compound & symmetry & system & functional & remark & result & measured \\
\hline
rhombohedral antimony & R3̄m & (112̄0) slab, 13.1 Å film & PBE+D4 & doubtful: it includes the strain energy of another functional's geometry & surface energy 0.7 J/m^2 & - \\
Sn₃PbSe₄ & - & atomically thin sheet & DFT-HSE06 & - & calculated bandgap energy 1.3 eV & - \\
rhombohedral zinc silicon nitride & R3m & (112̄0) slab, 4.6 Å film & optB88-vdW & doubtful: it includes the strain energy of another functional's geometry & surface energy 1.8 J/m^2 & - \\
Sn4Si4C5Ge3 & Pm & - & PET-OMAD-S (machine-learned potential) & - & formation energy from the elements 0.5 eV atom⁻¹ & - \\
rhombohedral GeSb₂Se₄ & R3m & atomically thin sheet, 2 layers & DFT (LDA) & - & energy of cleavage 0.4 J/m^2 & - \\
AlGaP2 & P-4m2 & Cd substituting for Al, 1 in 8 & DFT-PBE & doubtful & energy of substitution 2.0 eV & - \\
tetragonal Co₂NiSi₆ & I4/mmm & (1 0 0) slab, 3.8 Å film & r2SCAN+rVV10 & - & near-Fermi-level density of states (DOS, window half-width ≈ 0.2 eV) 0.484 states/eV per atom & - \\
LaYH6O6 & P-6 & - & WC & - & hole effective mass (harmonic mean over directions) 0.965 m0 & - \\
Ni4GeSi & Pmn21 & neutral Ge-on-Si antisite, 24-atom cell & DFT-PBEsol & - & mean outward relaxation of the nearest neighbours around the defect 0.034 angstrom; largest displacement magnitude among host-lattice atoms 0.062 angstrom & - \\
tungsten diselenide & - & atomically thin sheet & DFT (LDA) & - & valence band maximum below the vacuum level 5.4 eV & - \\
MgZnO2 & R-3m & Bi substituting for Zn, 1 in 8 & optB86b-vdW & - & calculated largest gap near EF 1.585 eV; calculated energy separation between the highest filled and lowest empty states 0.000 eV & MgZnO2 (alloy, P63mc): band gap = 4.5 eV (film) \\
monoclinic SnGeS₂Se₂ & Pm & - & vdW-DF-cx & doubtful: it includes the strain energy of another functional's geometry & formation energy from the elements -0.3 eV atom⁻¹ & - \\